First-principles data

Compound  Space group  Method  Mean atomic volume [Å³/atom]  measured
Mg7Cu17O24  Pmm2  r2SCAN+U  9.9  -
Ga2BeN2  P3m1  r2SCAN  10.9  -
ThCr2Si2-type Pd2SrSb2  -  r2SCAN  23.8  -
Zr2NiTe4  P-3m1  r2SCAN  26.6  -
Ga4Co5Sb2  C2/m  r2SCAN  15.1  -
SrPt4P6  P21/c  r2SCAN  17.6  -
AuMg2O2Cl  R-3m  r2SCAN  14.5  -
Ga3CuNi2Y6Lu6Ge6  P21/m  PBEsol  21.2  -
Ba12Sr4Ca7Mo8O48B  P1  HSE06  14.5  -
IrMnP  Pnma  r2SCAN  13.7  -
Al4CuGe4P7  F-43m  r2SCAN+rVV10  20.5  -
K2S  P-6  r2SCAN+rVV10  30.9  K2S (Fm-3m): volume 33.65 Å³/atom (diffraction)